| formula | space group | system | functional | remark | result | measured |
|---|---|---|---|---|---|---|
| Y6SbP2S3 | P-1, no. 2 | carbon incorporated on the sulfur sublattice (site 2 of 2), 1/9 substitution | DFT (r2SCAN) | - | N(E) within ~0.4 eV of E_F 0.270 states/eV per atom | - |
| FeMn2S4 | Cm | neutral S vacancy (site 3 of 3), 28-atom cell | DFT (r2SCAN) | - | N(E) within ~0.4 eV of E_F 0.470 states/eV per atom; spin polarization near the Fermi level -1.75 %; M_tot per cell 5.446 μB; largest atomic spin magnetic moment 4.176 μB | - |
| Y2Pd5Ag | I4/mmm | - | vdW-DF-cx | - | N(E) within ~0.4 eV of E_F 0.174 states/eV per atom | - |
| Ba2Sc2O2Te3 | C2/m | - | DFT (r2SCAN) | - | cell volume per atom 27.0 Å3/atom | - |
| Ta4Nb5 | I4/mmm, no. 139 | - | MACE-MPA-0 (machine-learned potential) | - | stiffness matrix element C44 7.72 GPa; polycrystalline Poisson's ratio ν (Hill average) 0.454; longitudinal wave speed c_L in a polycrystal 4.056 km/s; aggregate shear-wave velocity V_S 1.182 km/s; Debye temperature (elastic) 152.2 K | - |
| K2SrSnBr6 | R3, no. 146 | lead incorporated on the tin sublattice, 1/4 substitution | DFT-PBEsol | - | calculated maximum bandgap in the neighbourhood of the Fermi energy 3.286 eV; calculated HOMO-LUMO gap 3.286 eV | - |
| Sr2SO5 | C2 | - | LAK | - | ΔH_f -1.84 eV atom⁻¹ | - |
| CsRb4Br5(100) surface | I4/mmm, no. 139 | film thickness 9.8 Å | DFT (r2SCAN) | - | ionization potential (IP) 5.64 eV | - |
| LiMnPO4 | Cmcm, no. 63 | aluminum incorporated on the manganese sublattice, 1/4 substitution | DFT (r2SCAN) | not the ground state | calculated maximum bandgap in the neighbourhood of the Fermi energy 1.464 eV; calculated HOMO-LUMO gap 0.092 eV | - |
| NaMnSi2O6 clinopyroxene | - | - | hybrid DFT (HSE06) | - | lattice parameter along the a axis 9.506 Å; cell parameter along the b axis 8.620 Å; c 5.382 Å | a = 9.513, b = 8.621, c = 5.354 Å (295 K, on the paper's own axes) |
| FeRh4ZnIn2 | P4/mmm | Sn substituting for In (site 1 of 2), 25% Sn | DFT (r2SCAN) | - | N(E) within ~0.4 eV of E_F 0.425 states/eV per atom; spin polarization near the Fermi level -38.58 %; M_tot per cell 8.996 μB; largest atomic spin magnetic moment 3.505 μB | - |
| FeCo3(100) surface | I4/mmm, no. 139 | film thickness 8.7 Å | DFT (r2SCAN) | - | N(E) within ~0.2 eV of E_F 0.711 states/eV per atom; spin polarization near the Fermi level -54.00 %; largest atomic spin magnetic moment 3.164 μB | - |